Benchmark for C7H13O8N (P1)

### Volume
| source | value | notes |
|---|---|---|
| experiment | 8.84 Å³/atom | 293 K, diffraction |
| r²SCAN+rVV10 | 8.42 Å³/atom | calculated |